Calculated properties

At the DFT-PBE level, ordered In0.5Al0.5Sb (Cm) shows a DOS near EF (about ±0.2 eV) of 0.433 states/eV per atom.

At the PBEsol+D3 level, caustic soda (Pbcm) shows a cell volume per atom of 9.0 Å3/atom. When NaOH (P21/m) is measured, the volume is 10.98 Å³/atom (diffraction).

According to DFT-PBE, WGeSi (I4mm) (biaxially strained by -0.75% in the (001) plane) (remark: without LO-TO splitting) has a maximum zone-center phonon frequency (no LO-TO splitting) of 357 cm^-1.

At the MACE-MPA-0 (machine-learned potential) level, CrMnTe2 (P-3m1) (remark: doubtful: it relaxed to a cell whose proportions differ from the given one's by over 8%) shows an E_form of -0.11 eV/atom.

At the GW (G0W0@PBE) level, lutetium(III) fluoride (P-3m1) (-3.6% strain along [0001], no Poisson relaxation) (remark: doubtful) shows a theoretical energy gap of 7.06 eV.

According to DFT-PBE, ordered CoGe0.5Si0.5 (Pmma) (with the lattice vectors of Pt2GeSi) has a mean nearest-neighbour distance of 2.514 Å and an average Co-site bond length (6 nearest neighbors) of 2.589 Å.

According to SCAN, LaLuF6 (P2/m) has a cell volume per atom of 15.3 Å3/atom.

According to DFT-PBEsol, ordered Ta0.5Nb0.5Al3 (P4/mmm) (biaxially strained by +1% in the (001) plane) has a lattice constant a of 3.864 Å, a c lattice constant of 8.504 Å, a mass per unit volume of 5.698 g/cc, a mean nearest-neighbour distance of 2.733 Å, a minimum first-shell distance around Al of 2.733 Å and a first-shell Al bond distance (max.) of 2.877 Å.